Au5MgAs in P4/mmm, tetragonal, point defect Zn(Au) (10-fold site), substituted fraction x = 1/20 by HSE06 -> mean density of states in a window of roughly ±0.4 eV centred on E_F 0.311 states/eV per atom
B20 nickel monosilicide, point defect Pb(Ni), 25% Pb substitution by LAK -> mean density of states in a window of roughly ±0.4 eV centred on E_F 0.482 states/eV per atom
D019 Fe3Ge in P63/mmc, hexagonal by PBEsol -> mean density of states in a window of roughly ±0.4 eV centred on E_F 0.858 states/eV per atom, spin polarization P close to the Fermi level -22.47 %, maximum local spin moment 2.079 μ_B; vs measured: ordered moment 2 μB (hexagonal kagome, Mn3Sn type, for Fe)
TaRh2Ni in I4/mmm, neutral Ni vacancy, 32-atom cell by PBEsol -> mean density of states in a window of roughly ±0.4 eV centred on E_F 0.977 states/eV per atom